Calculated properties

## Ti9Nb (P-6m2, No. 187), uniaxial strain ε = -1.5% along [0001]
PET-MAD-S 1.6 (machine-learned potential) results
mean atomic volume: 17.5 Å3/atom

## zinc-blende gallium phosphide
PW91 results
mean atomic volume: 21.2 Å3/atom
observed: volume = 20.24 Å³/atom (diffraction)

## LaBi2AlO6 (Pmn2_1, No. 31)
DFT (r2SCAN) results
mean atomic volume: 15.5 Å3/atom

## NbWMo2S8 (P3m1), +1.5% biaxial strain in the (0001) plane
PBE+D3(BJ) results
mean atomic volume: 18.1 Å3/atom

## K2ZrMoS6 (P4/mmm, No. 123), P = 6 GPa
LAK results
mean atomic volume: 22.5 Å3/atom

## B7N4P3 (R3m, No. 160), ε_biax = -0.75% in the (0001) plane
GFN1-xTB (tight binding) results
mean atomic volume: 8.3 Å3/atom

## wurtzite magnesium oxide (P6_3mc, No. 186), P = 3 GPa
rigid-ion Morse (force field) results
mean atomic volume: 11.1 Å3/atom
observed: MgO (Fm-3m) at ambient pressure: volume = 9.34 Å³/atom (diffraction)

## Fe3Co6InAl2 (Immm, No. 71)
DFT-PBEsol results
mean atomic volume: 11.7 Å3/atom

## InScO3 (R3c, No. 161), P = 20 GPa
DFT-PBEsol results
mean atomic volume: 11.1 Å3/atom

## MgZnBi4O12 (Pm, No. 6)
DFT-PBEsol results
mean atomic volume: 13.3 Å3/atom

## AuZn2 (I4/mmm, No. 139)
BLYP results
mean atomic volume: 16.3 Å3/atom

## TaNbCN (P3m1)
DFT-PBEsol results
mean atomic volume: 10.7 Å3/atom

## Rb2Au2Ti2PN3 (Fmm2, No. 42)
DFT-PBEsol results
mean atomic volume: 23.7 Å3/atom

## Ni6TlAlN2 (P4/mmm, No. 123), ε_biax = +2.25% in the (001) plane
MACE-MPA-0 (machine-learned potential) results
mean atomic volume: 11.6 Å3/atom

## CaCo2CO (Fmmm), at 2 GPa
DFT-PBE results
mean atomic volume: 14.1 Å3/atom

## zinc-blende gallium nitride (F-43m, No. 216), P = 3 GPa
PET-MAD-S 1.6 (machine-learned potential) results
mean atomic volume: 11.2 Å3/atom
observed: GaN (P63mc) at ambient pressure: volume = 11.52 Å³/atom (diffraction)